crystal & space group & system & functional & result & experiment \\
\hline
CsTi2BrCl4 & Cmmm & - & r²SCAN+U+rVV10 & net spin moment 0.0 μB/atom & - \\
Sr$_2$P$_2$TeS$_5$ & P1 & - & r²SCAN+rVV10 & volume per atom 26 Å³ per atom & - \\
MnO(OH)·H$_2$O & P2$_1$ & - & r²SCAN+rVV10 & volume per atom 7 Å³ per atom & - \\
BiCuO$_2$ & P2$_1$/m & - & HSE06 hybrid DFT & calculated E$_g$ 1.8 eV & - \\
VMn & Pm$\bar{3}$m & - & r²SCAN+rVV10 & enthalpy of formation -0.2 eV/atom & - \\
AgGaP$_2$S$_6$ & P$\bar{3}$1c & - & r²SCAN+rVV10 & mass density 3.50 g/cm³; ΔE vs. competing phases 10 meV per atom; cohesion energy 3.57 eV/atom & - \\
LuTiO$_3$ & Pnma & - & r²SCAN+U+rVV10 & mass density 8.05 g/cm³; ΔE vs. competing phases -27 meV per atom & - \\
KB5C & P4mm & - & r2SCAN meta-GGA & mass density 2.49 g/cm³; ΔE vs. competing phases -91 meV per atom; cohesion energy 5.83 eV/atom & - \\
AgF$_3$ & C2/c & spin polarisation off & r2SCAN meta-GGA & volume per atom 14 Å³ per atom & - \\
HgAl2O4 & Pnnm & - & DD-r²SCANH with spin-orbit coupling & calculated E$_g$ 5.2 eV & - \\
Cu$_4$Mn$_7$O$_{16}$ & C2/m & - & HSE06 hybrid DFT & maximum local moment m$_{max}$ 3.35 μ_B; magnetization 0.87 T; energetic preference for ferromagnetism over the lowest-lying alternative ordering 26 meV per magnetic atom & - \\
K$_2$CuCoF$_6$ & P4$_2$/mcm & - & r²SCAN+U & volume per atom 13 Å³ per atom & - \\
K$_2$Cu$_3$P$_2$ & R$\bar{3}$m & - & r2SCAN meta-GGA & calculated E$_g$ 0.0 eV & - \\
Cs$_2$CaScI$_6$ & P$\bar{6}$m2 & - & r²SCAN+rVV10 & net spin moment 0.0 μB/atom & - \\
LaRuSi & P4/nmm & - & r²SCAN+rVV10 & mass density 6.98 g/cm³; ΔE vs. competing phases -36 meV per atom; cohesion energy 6.08 eV/atom; DOS at the Fermi level 0.73 per eV per atom & - \\
MnSe & P$\bar{3}$m1 & - & r²SCAN+rVV10 & maximum local moment m$_{max}$ 4.26 μ_B; magnetization 0.00 T; energetic preference for ferromagnetism over the lowest-lying alternative ordering -124 meV per magnetic atom & - \\
ScNi$_2$B$_2$ & Cmmm & - & r2SCAN meta-GGA & bulk modulus B 172 GPa & - \\
Ti$_2$NiRuSb$_2$ & I$\bar{4}$2d & - & DFT (PBE) & volume per atom 18 Å³ per atom & - \\
V2B2C & R-3m & compare: mixture & DFT (PBE) & PBE band gap 0.00 eV & - \\
GdTe$_2$ & Immm & - & r2SCAN meta-GGA & net spin moment 0.0 μB/atom & - \\
RbFeO$_2$ & Ima2 & - & r²SCAN linear response & spin-wave bandwidth (linear response) 185 meV; Curie-Weiss temperature from linear response -1519 K; magnon velocity from linear response 59.6 km/s & - \\
N$_2$IO$_6$Br & P1 & - & r²SCAN+D4 & mass density 3.01 g/cm³; ΔE vs. competing phases 58 meV per atom & - \\
Lu$_2$OsCl$_2$ & R$\bar{3}$m & - & r²SCAN+rVV10 & net spin moment 0.1 μB/atom & - \\
FeCr(BO$_3$)$_2$ & R$\bar{3}$ & - & r²SCAN+U & maximum local moment m$_{max}$ 4.06 μ_B; magnetization 0.26 T; energetic preference for ferromagnetism over the lowest-lying alternative ordering -58 meV per magnetic atom & - \\
IO$_3$ & R3 & - & a learned potential, on a structure that the potential relaxed and DFT didn't & MLIP-relaxed volume (no DFT relaxation) 14.32 Å³ per atom; E$_f$ (MLIP energy and geometry, not DFT-relaxed) 0.040 eV/atom; ΔE$_{MLIP}$ vs. competing phases (MLIP-relaxed, not DFT-relaxed) 268 meV per atom & - \\
ScRe & P4/nmm & no spin & r2SCAN meta-GGA & mass density 9.89 g/cm³; cohesion energy 5.94 eV/atom; DOS at the Fermi level 0.55 per eV per atom & - \\
MnO(OH) & P2$_1$ & - & r2SCAN meta-GGA & net spin moment 0.0 μB/atom & - \\
K$_2$AgVS$_4$ & Fddd & - & DFT (PBE) & calculated E$_g$ 1.3 eV & - \\
BaAuBO$_3$ & Cmcm & - & r2SCAN meta-GGA & volume per atom 16 Å³ per atom & - \\
NaCrTiO4 & Pmma & - & r2SCAN meta-GGA & volume per atom 12 Å³ per atom & - \\
Mg$_2$NiH$_4$ & Fd$\bar{3}$m & spin polarisation off & r2SCAN meta-GGA & volume per atom 9 Å³ per atom & Mg2NiH4 (C2/m): volume = 9.81 Å³/atom (diffraction) \\
Li$_3$CuMo$_2$O$_8$ & R$\bar{3}$m & - & DFT (PBEsol) & calculated minimum direct band gap 1.36 eV & - \\